We ran MACE-MPA-0 (machine-learned potential) on TaNb3 (space group Pm-3n) (in the TaMo3 lattice) (remark: without LO-TO splitting) and found that its highest zone-center phonon is 322 cm-1.
We ran GGA-PBEsol on Sr2HfZrO6 (space group P4/mmm) (at 5 GPa) and found that its volume is 13.6 Å³/atom.
We ran GGA-PBE on Co3ZnF8 (space group P2/m) (-1.5% [010] uniaxial strain) and found that its volume is 12.0 Å³/atom.
When Mg5Hg (space group P2/m) is calculated with PET-OMat-S (machine-learned potential), the shear modulus (Hill average) is 15.44 GPa and the Young's modulus (Hill average) is 40.61 GPa.
We ran GGA-PBE on Zn3Bi2 (space group Pn-3m) (remark: doubtful) and found that its density of states within about 0.2 eV of the Fermi level is 0.315 states/eV per atom.
We ran GGA-PBE on V3Al (space group Pm-3n) (spin-restricted) and found that its density of states within about 0.2 eV of the Fermi level is 1.965 states/eV per atom and its energy relative to the ferromagnetic start is 1.91 meV per V atom.
When Fe4Co3 (space group R3) is calculated with SevenNet-l3i5 (machine-learned potential), the bulk modulus is 260 GPa.
We ran PET-OMAD-S+D3(BJ) (machine-learned potential) on ZnS (zinc(II) sulfide) (space group P3m1) (under biaxial strain of -2% in the (0001) plane) and found that its volume is 18.2 Å³/atom. In the lab, unstrained ZnS (8-layer polytype, P63mc) shows a volume of 19.71 Å³/atom (diffraction).
We ran GGA-PBE on Hf3CN2 (space group P-3m1) (under biaxial strain of -0.8% in the (0001) plane) and found that its density of states within about 0.2 eV of the Fermi level is 0.269 states/eV per atom, its energy relative to the unstrained cell is 2.787 meV/atom and its mean in-plane stress, positive in tension is -4.314 GPa.
When Ni3Fe (space group I4/mmm) is calculated with GGA-PBEsol, the formation energy is -0.06 eV/atom.
When GeSi4C4Sn (space group Imm2) (under biaxial strain of +3% in the (001) plane) is calculated with GGA-PBEsol (remark: doubtful), the energy relative to the unstrained cell is 16.58 meV/atom.
We ran LDA on RuCoAl2 (space group P4/mmm) (under biaxial strain of -0.8% in the (001) plane) and found that its density of states within about 0.2 eV of the Fermi level is 0.578 states/eV per atom and its mean Fermi velocity is 3.867 10⁵ m/s.
We ran WC on Sc5Al2N7 (space group R-3m) and found that its volume is 10.4 Å³/atom.
We ran SevenNet-l3i5 (machine-learned potential) on TiMoN2 (space group P3m1) and found that its shear modulus (Hill average) is 39.25 GPa, its Young's modulus (Hill average) is 111.5 GPa, its elastic constant C11 is 269.2 GPa, its elastic constant C12 is 176.7 GPa, its elastic constant C13 is 225.2 GPa and its elastic constant C33 is 436.2 GPa.
We ran PET-OMAD-S (machine-learned potential) on SnSi3CGe3 (space group Pmm2) and found that its formation energy is 0.22 eV/atom.
When Al2O3 (space group Fdd2) is calculated with PET-OMAD-S (machine-learned potential), the shear modulus (Hill average) is 131.6 GPa and the Young's modulus (Hill average) is 326.4 GPa. In the lab, Al2O3 (phase not stated) shows a Young's modulus of 400 GPa (fiber). In the lab, Al2O3 (α, R-3c) shows a shear modulus of 150 GPa (long fibre, about 10 um diameter).
We ran BLYP+D3 on CdZnSeTe (space group Pmm2) (under biaxial strain of -1.6% in the (100) plane) and found that its energy relative to the unstrained cell is 3.784 meV/atom and its mean in-plane stress, positive in tension is -1.280 GPa.
When Ge2BiSbTe5 (space group R3m) is calculated with rev-vdW-DF2, the lattice constant a is 4.261 Å, the lattice constant c is 53.66 Å, the density is 6.579 g/cm³, the mean distance to the nearest neighbour is 2.973 Å, the shortest distance from Bi to its first shell of neighbours is 3.084 Å and the longest distance from Bi to its first shell of neighbours is 3.211 Å.
We ran PET-MAD-S 1.6 (machine-learned potential) on Y3GaP4 (space group Pm-3m) (in the Y3InP4 lattice) and found that its bulk modulus is 75 GPa.
When K2Sn2Si2O7 (space group P-3m1) is calculated with GGA-PBE, the hole mass (harmonic mean over directions) is 3.247 m_e.
When MgLa2WO6 (space group R-3) is calculated with LDA, the density of states within about 0.2 eV of the Fermi level is 0.438 states/eV per atom.
We ran GGA-PBEsol on MnFeAs (space group P4/nmm) (+0.5% biaxial strain in the (001) plane) and found that its lattice constant a is 3.675 Å, its lattice constant c is 5.751 Å, its density is 7.939 g/cm³, its mean distance to the nearest neighbour is 2.368 Å, its shortest distance from Fe to its first shell of neighbours is 2.340 Å and its longest distance from Fe to its first shell of neighbours is 2.627 Å. Measurements on unstrained MnFeAs (P4/nmm) find a = 3.743, c = 5.995 Å (diffraction).
When Cd3Zn5S8 (space group P3m1) (+3% uniaxial deformation along [1-100], cell otherwise fixed) is calculated with GGA-PBEsol, the energy relative to the unstrained cell is 5.320 meV/atom and the uniaxial stress, positive in tension is 2.921 GPa.
When Sr2ScCoO5 (space group Ima2) is calculated with PBE+U, the lattice constant a is 15.32 Å, the lattice constant b is 5.913 Å and the lattice constant c is 5.776 Å.